1. Ba7HgTe6 (space group C2/m): DFT (PBE) largest site-resolved magnetic moment 0.23 μB, saturation magnetic polarisation J_s 0.03 T, magnitude of the spin polarization at the Fermi level 63 %, energy of the lowest non-ferromagnetic order relative to the ferromagnetic state 1 meV per magnetic atom
2. Fe2Se3 (ferric selenide) (space group Cc): r2SCAN meta-GGA largest site-resolved magnetic moment 3.39 μB, saturation magnetic polarisation J_s 0.00 T, energy of the lowest non-ferromagnetic order relative to the ferromagnetic state -511 meV per magnetic atom
3. ZnCrMoO4 (space group Imma): r2SCAN+U largest site-resolved magnetic moment 2.45 μB, saturation magnetic polarisation J_s 0.00 T, energy of the lowest non-ferromagnetic order relative to the ferromagnetic state -131 meV per magnetic atom
4. TlCrS2 (space group R3m): r2SCAN meta-GGA (remark: the magnetic order is undecided) largest site-resolved magnetic moment 2.82 μB, saturation magnetic polarisation J_s 0.42 T, energy of the lowest non-ferromagnetic order relative to the ferromagnetic state 1 meV per magnetic atom [measured: TlCrS2 (phase not stated): saturation moment per atom = 0.497 μB (powder, 3 K)]
5. K2Li3Sb (space group P-3m1): r2SCAN meta-GGA largest site-resolved magnetic moment 0.07 μB, saturation magnetic polarisation J_s 0.02 T, magnitude of the spin polarization at the Fermi level 28 %
6. Fe2CoRh (space group Fm-3m): r2SCAN meta-GGA largest site-resolved magnetic moment 3.28 μB, saturation magnetic polarisation J_s 2.15 T, magnitude of the spin polarization at the Fermi level 58 %, energy of the lowest non-ferromagnetic order relative to the ferromagnetic state 189 meV per magnetic atom
7. Li3Ba (space group P-3m1): r2SCAN meta-GGA (remark: the magnetic order is undecided) largest site-resolved magnetic moment 0.24 μB, saturation magnetic polarisation J_s 0.03 T, magnitude of the spin polarization at the Fermi level 16 %, energy of the lowest non-ferromagnetic order relative to the ferromagnetic state 154 meV per magnetic atom
8. rock-salt MnTe (space group Fm-3m): r2SCAN+rVV10 largest site-resolved magnetic moment 4.38 μB, saturation magnetic polarisation J_s 0.00 T, energy of the lowest non-ferromagnetic order relative to the ferromagnetic state -85 meV per magnetic atom [measured: MnTe (NiAs type, P63/mmc): ordered moment = 5 μB (for Mn)]
9. MnIr4 (space group I4/m): r2SCAN meta-GGA largest site-resolved magnetic moment 3.54 μB, saturation magnetic polarisation J_s 0.00 T, magnitude of the spin polarization at the Fermi level 0.0 %, energy of the lowest non-ferromagnetic order relative to the ferromagnetic state -109 meV per magnetic atom
10. Ti3TlN (space group Pm-3m): r2SCAN meta-GGA largest site-resolved magnetic moment 0.48 μB, saturation magnetic polarisation J_s 0.00 T, magnitude of the spin polarization at the Fermi level 0.0 %, energy of the lowest non-ferromagnetic order relative to the ferromagnetic state -14 meV per magnetic atom
11. YMn2PN (space group Cmcm): r2SCAN meta-GGA largest site-resolved magnetic moment 2.74 μB, saturation magnetic polarisation J_s 0.00 T, magnitude of the spin polarization at the Fermi level 0.0 %, energy of the lowest non-ferromagnetic order relative to the ferromagnetic state -191 meV per magnetic atom
12. Li2CoIO6 (space group P-1): r2SCAN+U largest site-resolved magnetic moment 3.01 μB, saturation magnetic polarisation J_s 0.00 T, energy of the lowest non-ferromagnetic order relative to the ferromagnetic state -23 meV per magnetic atom
13. OsP3 (space group Pnma): r2SCAN meta-GGA largest site-resolved magnetic moment 0.39 μB, saturation magnetic polarisation J_s 0.00 T, magnitude of the spin polarization at the Fermi level 0.0 %, energy of the lowest non-ferromagnetic order relative to the ferromagnetic state -13 meV per magnetic atom
14. Rb2NiCl6 (space group I4/mmm): r2SCAN+rVV10 largest site-resolved magnetic moment 0.91 μB, saturation magnetic polarisation J_s 0.10 T
15. La3Cd5Zn (space group P-62m): r2SCAN meta-GGA (remark: the magnetic order is undecided) largest site-resolved magnetic moment 0.07 μB, saturation magnetic polarisation J_s 0.02 T, magnitude of the spin polarization at the Fermi level 5 %, energy of the lowest non-ferromagnetic order relative to the ferromagnetic state 3 meV per magnetic atom
16. TlCrSn2Se6 (space group C2/m): r2SCAN+rVV10 largest site-resolved magnetic moment 2.85 μB, saturation magnetic polarisation J_s 0.00 T, energy of the lowest non-ferromagnetic order relative to the ferromagnetic state -36 meV per magnetic atom
17. Th2Co2Sn (space group Cmmm): r2SCAN meta-GGA largest site-resolved magnetic moment 1.28 μB, saturation magnetic polarisation J_s 0.00 T, magnitude of the spin polarization at the Fermi level 0.0 %, energy of the lowest non-ferromagnetic order relative to the ferromagnetic state -13.2 meV per magnetic atom
18. Fe8C (space group I4/mmm): r2SCAN meta-GGA largest site-resolved magnetic moment 3.02 μB, saturation magnetic polarisation J_s 2.34 T, magnitude of the spin polarization at the Fermi level 17 %, energy of the lowest non-ferromagnetic order relative to the ferromagnetic state 136 meV per magnetic atom
19. orthorhombic cobalt ditelluride (space group Pnnm): r2SCAN+rVV10 largest site-resolved magnetic moment 1.15 μB, saturation magnetic polarisation J_s 0.18 T, magnitude of the spin polarization at the Fermi level 100 %, energy of the lowest non-ferromagnetic order relative to the ferromagnetic state 73 meV per magnetic atom
20. rhombohedral dichromium triselenide: r2SCAN meta-GGA largest site-resolved magnetic moment 3.02 μB, saturation magnetic polarisation J_s 0.68 T, magnitude of the spin polarization at the Fermi level 100 %, energy of the lowest non-ferromagnetic order relative to the ferromagnetic state 17 meV per magnetic atom [measured: ordered moment = 2.6 μB (for Cr, 6.5 K, quoted from the magnetic structure study of Adachi et al.)]
21. ordered Ba0.5Ca0.5P (space group R-3m): r2SCAN meta-GGA largest site-resolved magnetic moment 0.49 μB, saturation magnetic polarisation J_s 0.00 T, magnitude of the spin polarization at the Fermi level 0.0 %, energy of the lowest non-ferromagnetic order relative to the ferromagnetic state -17 meV per magnetic atom
22. BaMnGe (space group P4/nmm): r2SCAN+rVV10 largest site-resolved magnetic moment 4.06 μB, saturation magnetic polarisation J_s 0.00 T, magnitude of the spin polarization at the Fermi level 0.0 %, energy of the lowest non-ferromagnetic order relative to the ferromagnetic state -223.1 meV per magnetic atom [measured: ordered moment = 3.7 μB (for Mn, by neutron diffraction)]
23. SrRuN (space group P42/mmc): r2SCAN+rVV10 (remark: the magnetic order is undecided) largest site-resolved magnetic moment 0.22 μB, saturation magnetic polarisation J_s 0.00 T, magnitude of the spin polarization at the Fermi level 0.0 %, energy of the lowest non-ferromagnetic order relative to the ferromagnetic state -1 meV per magnetic atom
24. ScZrP (space group Pnma): r2SCAN meta-GGA (remark: the magnetic order is undecided) largest site-resolved magnetic moment 0.07 μB, saturation magnetic polarisation J_s 0.03 T, magnitude of the spin polarization at the Fermi level 30 %, energy of the lowest non-ferromagnetic order relative to the ferromagnetic state 1 meV per magnetic atom